First-principles data

ZnO (zinc monoxide) (Pbca)
functional: HSE06
theoretical least direct gap: 2.54 eV
density: 5.40 g/cm³
energy above competing phases: 29 meV/atom
observed: ZnO (wurtzite, P63mc): band gap 3.2 eV, density 5.675 g/cm³ (298 K, X-ray)

orthorhombic zinc germanium dinitride
functional: HSE06
theoretical least direct gap: 3.30 eV
theoretical band gap with spin-orbit coupling: 3.30 eV
observed: band gap 3.4 eV (vapor-liquid-solid grown, photoluminescence), band gap 3.4 eV (beta-NaFeO2-type orthorhombic, powder, UV-vis diffuse reflectance)

Cs3NbTe4 (Pnma)
functional: HSE06
theoretical least direct gap: 2.13 eV
theoretical band gap with spin-orbit coupling: 2.04 eV
density: 4.27 g/cm³
energy above competing phases: -63 meV/atom

LiSrCdAsS (P-3m1)
functional: HSE06
theoretical least direct gap: 1.88 eV

Na$_2$O$_8$Sr$_7$ (P$\bar{3}$m1)
functional: HSE06
theoretical least direct gap: 4.32 eV

ZrSnO3 (P21/c)
functional: HSE06
theoretical least direct gap: 3.05 eV
density: 5.37 g/cm³

NdAlO$_3$ (neodymium aluminum oxide) (I4/mcm)
functional: HSE06
remark: 4f levels left out
theoretical least direct gap: 4.76 eV
theoretical band gap with spin-orbit coupling: 4.70 eV

vacancy-ordered double perovskite cesium hexaiodohafnate
functional: HSE06
theoretical least direct gap: 3.05 eV
theoretical band gap with spin-orbit coupling: 2.79 eV

wurtzite-stannite Ag$_2$HgS$_4$Sn
functional: HSE06
theoretical least direct gap: 1.03 eV
observed: band gap 1.32 eV (wurtzite-stannite)

Cd4Ta2O9 (P-3c1)
functional: HSE06
theoretical least direct gap: 3.94 eV
theoretical band gap with spin-orbit coupling: 3.88 eV

AlCoO$_3$ (R3c)
functional: r2SCAN
theoretical least direct gap: 1.68 eV

F$_9$In$_4$Ta (P$\bar{4}$3m)
functional: HSE06
theoretical least direct gap: 1.74 eV

Ba$_2$CdHfO$_5$ (Pnma)
functional: HSE06
theoretical least direct gap: 3.50 eV

Ca$_7$O$_{10}$Sc$_2$ (P$\bar{1}$)
functional: r2SCAN
theoretical least direct gap: 4.44 eV

As$_3$GaIn$_2$ (P3m1)
functional: HSE06
theoretical least direct gap: 0.33 eV
theoretical band gap with spin-orbit coupling: 0.20 eV

Ag$_2$CdSe$_4$Sn (Pc)
functional: HSE06
theoretical least direct gap: 1.00 eV

GaMgPSe (R3m)
functional: HSE06
theoretical least direct gap: 2.34 eV
theoretical band gap with spin-orbit coupling: 2.29 eV

AuGeSc (F$\bar{4}$3m)
functional: HSE06
theoretical least direct gap: 1.27 eV
theoretical band gap with spin-orbit coupling: 0.34 eV

anti-CdCl2-type dicesium oxide
functional: HSE06+D3
theoretical least direct gap: 3.19 eV
theoretical band gap with spin-orbit coupling: 2.45 eV
density: 5.08 g/cm³
energy above competing phases: -155 meV/atom
observed: smallest direct gap 2.2 eV (powder, 4.2 K, optical absorption), band gap 2.0 eV (approximate), density 4.65 g/cm³

GeSSe (P4$_2$/nmc)
functional: HSE06
theoretical least direct gap: 1.45 eV
theoretical band gap with spin-orbit coupling: 1.46 eV

GdLiOSe (P4/nmm)
functional: HSE06
theoretical least direct gap: 3.55 eV
theoretical band gap with spin-orbit coupling: 3.41 eV

CaLi$_2$Mo$_6$Se$_8$ (P$\bar{1}$)
functional: HSE06
theoretical least direct gap: 1.94 eV
theoretical band gap with spin-orbit coupling: 1.79 eV

triclinic Al₃TeSeS (#2)
functional: HSEsol
theoretical least direct gap: 2.34 eV
theoretical band gap with spin-orbit coupling: 1.96 eV
density: 3.31 g/cm³
energy above competing phases: 40 meV/atom

Ca$_3$SnTe$_4$ (Pm$\bar{3}$m)
functional: HSE06
theoretical least direct gap: 0.73 eV
theoretical band gap with spin-orbit coupling: 0.39 eV